* Hg2Cd2SeSTe2 (Pmm2), +1% biaxial strain in the (001) plane: B3LYP calculated smallest direct gap 0.975 eV
* antifluorite K₂O (Fm-3m), +1.6% uniaxial strain along [111], other dimensions held: PBE0@PBE calculated smallest direct gap 4.476 eV
* Zn2SSe (P3m1): PBEsol0 calculated smallest direct gap 3.259 eV
* Tl₂AuCuO₂ (C2/m): PBEsol calculated smallest direct gap 1.088 eV
* GaAlN₂ (Pm), +2.4% biaxial strain in the (010) plane: HSE06@PBE calculated smallest direct gap 3.804 eV
* GeSiO₄ (P2₁/c), +2% uniaxial strain along [001]: HSE06@PBE calculated smallest direct gap 4.468 eV
* cubic perovskite KMgF3 (Pm-3m), -1% biaxial strain in the (110) plane: HSE06@PBE calculated smallest direct gap 9.544 eV
* In₃Cu₅O₄ (Pm): HSE06 (remark: doubtful: the step to a band edge, which was taken from another method's bands, may not hold here) calculated smallest direct gap 0.638 eV
* half-Heusler TiCoSb, -1.2% biaxial strain in the (111) plane: WC calculated smallest direct gap 1.717 eV
* BiSbS₃, sheet: HSE06@PBE calculated smallest direct gap 1.957 eV
* ilmenite-type NaNbO₃ (R-3): HSE06@PBE calculated smallest direct gap 6.049 eV; vs measured: NaNbO3 (Pbcm): smallest direct gap = 4.45 eV (295 K, spectroscopic ellipsometry)
* Cs₂S₃ (Cmc2₁), on the lattice of Cs2Se3: LDA calculated smallest direct gap 1.353 eV